We ran r²SCAN on hcp Zn (P63/mmc) and found that its V/N is 14.4 Å³ per atom. In the lab, it shows a volume of 15.21 Å³/atom (diffraction).

We ran PBE on TiMo2 (I4/mmm, tetragonal) (remark: without LO-TO splitting) and found that its highest phonon wavenumber at q = 0 (without LO–TO splitting) is 258 cm-1.

When ordered TaAs0.5P0.5 (P-6m2, hexagonal) is calculated with PBEsol, the stiffness matrix element C33 is 414.1 GPa, the stiffness matrix element C44 is 205.0 GPa, the intraband plasma frequency ω_p (isotropic average) is 1.973 eV, the intraband plasma frequency ω_p (E ∥ ab) is 1.692 eV, the intraband plasma frequency ω_p (E ∥ c) is 2.440 eV and the mean ρ_0 × λ over crystal directions is 56.04 10⁻¹⁶ Ω m².

When CaCrSe4 (I41/amd, tetragonal) is calculated with r²SCAN (remark: doubtful: it includes the strain energy of another functional's geometry), the ΔE_f is -0.72 eV atom⁻¹.